Compound, Symmetry, Case, Method, Remark, Volume [Å³/atom], expt.
UCoGa5, "P4/mmm, #123", +3% axial strain in the [001] direction, PBEsol+SOC, -, 16.7, unstrained UCoGa5 (P4/mmm): volume = 17.21 Å³/atom (diffraction)
silver gallium telluride, "P-4m2, #115", -, r²SCAN, -, 30.7, AgGaTe2 (I-42d): volume = 29.51 Å³/atom (diffraction)
C4HP5, "P21/c, #14", -, rVV10, -, 18.2, -
Ni2Co3RuSi4, Pmm2, -, PBEsol, -, 11.8, -
MgGa2Se3Te, "C2, #5", -, PBEsol, -, 26.6, -
GeSiO4, Cc, -, rigid-ion Morse (force field), doubtful: it relaxed to a cell whose proportions differ from the given one's by over 8%, 20.6, -
LiNbPtZn, "F-43m, #216", -, HSE06, -, 14.5, -
In3Cu2Co2Sb3, "P3m1, #156", -, HSEsol, -, 18.6, -
Ni8Li3ZnGe4, I4/mmm, -, MACE-MPA-0 (machine-learned potential), -, 12.0, -
Pb2SeTe, P3m1, -, r²SCAN+rVV10, -, 39.4, -
RhAgRu6, P2/m, -, MACE-MPA-0 (machine-learned potential), -, 14.3, -
GeSeTe, "Immm, #71", -, r²SCAN+D3(BJ)-ATM, -, 30.3, -